Calculated properties

tetragonal silver gallium telluride (I-42d) (-2.25% uniaxial strain along [110], other dimensions held) was studied in r²SCAN (remark: without LO-TO splitting), where its highest phonon wavenumber at q = 0 (without LO–TO splitting) equals 207 cm⁻¹.

Within r²SCAN, rhombohedral ordered In₀.₅Ga₀.₅N (R3m) (remark: without LO-TO splitting) is found to have a highest phonon wavenumber at q = 0 (without LO–TO splitting) of 702 cm⁻¹.

Within GGA-PBEsol, rhombohedral Pb₃S₃Se₂Sn₂ (R3m) (at 1 GPa) (remark: without LO-TO splitting) is found to have a highest phonon wavenumber at q = 0 (without LO–TO splitting) of 231 cm⁻¹.

Cu2ZnSnS4 (I-42m) (+0.75% uniaxial strain along [100]) was studied in r²SCAN (remark: without LO-TO splitting), where its highest phonon wavenumber at q = 0 (without LO–TO splitting) equals 348 cm⁻¹. When unstrained Cu2ZnSnS4 (I-4) is measured, the highest zone-centre phonon is 352 cm⁻¹ (single crystal, polarised Raman scattering).

orthorhombic CdHgSTe (Pmm2) (+1.6% biaxial strain in the (001) plane) was studied in GGA-PBEsol (remark: without LO-TO splitting), where its highest phonon wavenumber at q = 0 (without LO–TO splitting) equals 257 cm⁻¹.

Within GGA-PBEsol, Sc2InGaO6 (P-3m1) (-2% uniaxial strain along [0001]) (remark: without LO-TO splitting) is found to have a highest phonon wavenumber at q = 0 (without LO–TO splitting) of 660 cm⁻¹.

Within PBEsol+D3(BJ), trigonal ordered GaP₀.₇₅As₀.₂₅ (P3m1) (remark: without LO-TO splitting) is found to have a highest phonon wavenumber at q = 0 (without LO–TO splitting) of 386 cm⁻¹.

Within PET-OMat-S (machine-learned potential), tetragonal Cu₂HfSc₃ (P4/mmm) (remark: without LO-TO splitting) is found to have a highest phonon wavenumber at q = 0 (without LO–TO splitting) of 209 cm⁻¹.

cubic MnOZr₃ (Pm-3m) was studied in GGA-PBEsol (remark: without LO-TO splitting), where its highest phonon wavenumber at q = 0 (without LO–TO splitting) equals 556 cm⁻¹.

Within GGA-PBEsol, hexagonal B₄ScV (P6/mmm) (remark: without LO-TO splitting) is found to have a highest phonon wavenumber at q = 0 (without LO–TO splitting) of 865 cm⁻¹.

orthorhombic ordered Ge₀.₇₅Si₀.₂₅ (Pmma) (+3% biaxial strain in the (010) plane) was studied in GFN1-xTB (tight binding) (remark: without LO-TO splitting), where its highest phonon wavenumber at q = 0 (without LO–TO splitting) equals 304 cm⁻¹.

cubic nickel disilicide (Fm-3m) (+1% biaxial strain in the (001) plane) was studied in GGA-PBEsol (remark: without LO-TO splitting), where its highest phonon wavenumber at q = 0 (without LO–TO splitting) equals 344 cm⁻¹.

Within r²SCAN, monoclinic Mg₂Pb₄S₃Se₃ (C2/m) (on the lattice of Pb4Cd2S3Se3) (remark: without LO-TO splitting) is found to have a highest phonon wavenumber at q = 0 (without LO–TO splitting) of 227 cm⁻¹.

Within PET-OMat-S (machine-learned potential), CuAlSn2O6 (R3) (at 8 GPa) (remark: without LO-TO splitting) is found to have a highest phonon wavenumber at q = 0 (without LO–TO splitting) of 667 cm⁻¹.

orthorhombic C₄CaY (Cmmm) was studied in PET-OMat-S (machine-learned potential) (remark: without LO-TO splitting), where its highest phonon wavenumber at q = 0 (without LO–TO splitting) equals 1767 cm⁻¹.

CdZnSn2Sb4 (I-4) (at 4.5 GPa) was studied in GGA-PBEsol (remark: without LO-TO splitting), where its highest phonon wavenumber at q = 0 (without LO–TO splitting) equals 220 cm⁻¹.

orthorhombic NbPtTa (Fmmm) was studied in SevenNet-l3i5 (machine-learned potential) (remark: doubtful: it relaxed to a cell whose proportions differ from the given one's by over 8%; without LO-TO splitting), where its highest phonon wavenumber at q = 0 (without LO–TO splitting) equals 234 cm⁻¹.

Lu2Ge2O7 (C2/m) was studied in SevenNet-l3i5 (machine-learned potential) (remark: without LO-TO splitting), where its highest phonon wavenumber at q = 0 (without LO–TO splitting) equals 927 cm⁻¹.

Within PET-OMat-S (machine-learned potential), cubic FeOZr₃ (Pm-3m) (remark: not the ground state; without LO-TO splitting) is found to have a highest phonon wavenumber at q = 0 (without LO–TO splitting) of 501 cm⁻¹.

Within GGA-PBEsol, CsLiSe (P-6m2) (remark: without LO-TO splitting) is found to have a highest phonon wavenumber at q = 0 (without LO–TO splitting) of 333 cm⁻¹.

monoclinic PbS₄Sr₂ (P2₁/m) was studied in HSE06 (remark: without LO-TO splitting), where its highest phonon wavenumber at q = 0 (without LO–TO splitting) equals 357 cm⁻¹.

Within rVV10, trigonal Al₃Ga₃S₃Se₂Te (P31m) (+2% biaxial strain in the (0001) plane) (remark: without LO-TO splitting) is found to have a highest phonon wavenumber at q = 0 (without LO–TO splitting) of 383 cm⁻¹.

rhombohedral Ba₂I₆RbTl (R3) was studied in PET-MAD-S 1.6 (machine-learned potential) (remark: without LO-TO splitting), where its highest phonon wavenumber at q = 0 (without LO–TO splitting) equals 101 cm⁻¹.

Within r²SCAN, KAl2NbO6 (C2/m) (remark: without LO-TO splitting) is found to have a highest phonon wavenumber at q = 0 (without LO–TO splitting) of 910 cm⁻¹.